Computed values

## hcp magnesium in #194
PET-OMAD-S (machine-learned potential) results
shear modulus (VRH average): 19.65 GPa
modulus of elasticity (Hill average): 49.76 GPa
elastic constant C11: 62.88 GPa
elastic constant C12: 25.17 GPa
elastic constant C13: 18.91 GPa
elastic constant C33: 67.66 GPa
measured: shear modulus = 16.5 GPa (hcp), Young's modulus = 44.7 GPa (isotropic), C11 = 59.7 GPa (hcp, single crystal, 298 K), C12 = 25.61 GPa (hcp, single crystal, 300 K), C13 = 21.7 GPa (experimental value quoted from the AIP Handbook), C33 = 61.7 GPa (hcp, single crystal, 298 K)